DFT results

cubic SrTiO3 [Pm-3m, cubic], -1% uniaxial deformation along [110]; GGA-PBEsol (remark: without LO-TO splitting); highest zone-center phonon: 548 cm⁻¹; vs experiment: unstrained SrTiO3 (cubic perovskite, Pm-3m): highest zone-centre phonon = 546 cm⁻¹ (earlier experimental reports)